{"formula": "TiTa", "sg": "R-3m", "xc": "rev-vdW-DF2", "formation energy [eV per atom]": 0.15}
{"formula": "ordered In₀.₂₅Ga₀.₇₅N", "sg": "Cm", "case": "biaxially strained by +3% in the (100) plane", "xc": "DFT-PBE", "energy relative to the unstrained cell [meV/atom]": 22.57, "mean in-plane stress, positive in tension [GPa]": 8.835}
{"formula": "CrTlIn₂", "sg": "P4₂/mnm", "xc": "DFT-PBE", "volume [Å³ per atom]": 23.7}
{"formula": "TaSe₂", "case": "two-dimensional (2D) nanosheet, +3% uniaxial strain along the shortest lattice vector", "xc": "DFT (r2SCAN)", "work function [eV]": 5.53}
{"formula": "1T-CrS₂", "xc": "hybrid DFT (HSE06)", "theoretical band gap [eV]": 0.00}
{"formula": "zinc-blende SnC", "sg": "F-43m", "xc": "DFT-PBE", "theoretical smallest direct gap [eV]": 0.588}
{"formula": "w-BN", "sg": "P6₃mc", "measured": "BN (hexagonal (layered), P63/mmc): smallest direct gap = 6.42 eV (film, 300 K, photocurrent excitation spectroscopy)", "xc": "hybrid DFT (HSE06)", "theoretical smallest direct gap [eV]": 9.907}
{"formula": "Tl-2201 (Tl₂Ba₂CuO₆)", "sg": "I4/mmm", "xc": "SevenNet-l3i5 (machine-learned potential)", "formation energy [eV per atom]": -1.41}